[r²SCAN] monoclinic Ca4Hf4O11 (No. 6): shear modulus = 90 GPa, modulus of elasticity in tension = 225 GPa
[Boltzmann equation in r2SCAN+U] tetragonal copper chromite (No. 141): coherence fraction κC/κL at room temperature (r2SCAN+U, BTE) = 7.65 %, average phonon linewidth-to-frequency ratio at room temperature from the Boltzmann transport equation with r2SCAN+U = 2.56 %
[r²SCAN] orthorhombic Be2InSbN4 (No. 31): average volume per atom = 11.1 Å^3/atom
[isotropic Eliashberg theory in r2SCAN] trigonal Pd2In3 (No. 164): Tc (iso. Eliashberg, r2SCAN, incl. any SOC correction) = 0.0 K
[r²SCAN] orthorhombic BaPd3Sn (No. 74): bulk modulus K = 69 GPa
[r2SCAN+U] tetragonal Ba2VSi2O8 (No. 100) (remark: the magnetic order is undecided): largest atomic magnetic moment = 0.72 μB, volume magnetization μ0M = 0.00 T, energy of the lowest non-ferromagnetic order relative to the ferromagnetic state = 0.0 meV per magnetic atom
[the Boltzmann equation for a metal (on r2SCAN's electron-phonon coupling, with PBEsol's spin-orbit correction)] hcp hafnium (No. 194): electron λ_mfp (300 K, r2SCAN, any SOC correction applied) = 5.0 nm, resistivity due to phonon scattering at room temperature, calculated with the r2SCAN functional and any correction for spin-orbit interaction = 31.24 μΩ·cm, line resistivity at 8 nm linewidth and 300 K (square cross-section, r2SCAN with any spin-orbit coupling correction) = 45.9 μΩ·cm, electron transport relaxation time τtr at room temperature (Drude model, r2SCAN, incl. any SOC correction) = 9.3 fs, ratio of the resistivity along the least conductive direction to that along the most conductive = 1.06, intrinsic (phonon-limited) resistivity along the easy transport direction at room temperature = 30.04 μΩ·cm
[r2SCAN+U+rVV10] monoclinic CuMn3Br8 (No. 12): calculated Eg = 0.23 eV
[a fit to the RPA's screening (on r2SCAN's bands)] orthorhombic BaIn2Te4 (No. 66): range-separation parameter of the model dielectric function = 1.12 Å⁻¹
[r2SCAN+rVV10] (001)-oriented super-Cmcm indium antimonide surface: surface energy σ = 0.46 J/m^2
[PBE0] BaSrDy4O8 (Pmc21) (remark: without LO-TO splitting): top zone-centre optical mode = 623 cm-1
[r²SCAN] Mg2CdS3 (Fdd2): crystal density = 3.03 g/cm³, energy above the convex hull of competing phases = 21 meV per atom, cohesive energy of the solid = 3.59 eV per atom
[isotropic Eliashberg theory in r2SCAN] beta-tungsten monoboride (No. 63): Tc (iso. Eliashberg, r2SCAN) = 5.7 K [measured: superconducting temperature = 2.8 K (by magnetic measurements)]
[HSE06] monoclinic Dy2(CN2)3 (No. 12) (remark: 4f levels left out): calculated Eg (direct) = 3.80 eV, bandgap calculated with spin–orbit coupling (SOC) = 3.57 eV
[r2SCAN+rVV10] hexagonal HfSn2 (No. 180): width of the photon-energy range with indefinite permittivity = 0.00 eV, CIE 1976 a,b chroma = 2, lightness in CIE L*a*b* colour space = 79, a* (redness/greenness) = 2, colour coordinate b* = -1, lowest principal plasma energy = 4.42 eV
[HSE06] Cu3Ta2O8 (P-1): mean free path above which phonons carry half of the heat at room temperature (Boltzmann transport, HSE06) = 42.8 nm, fractional four-phonon scattering rate Γ4/Γ_tot of heat-carrying phonons at room temperature from the HSE06 Boltzmann transport equation (BTE) = 6.2 %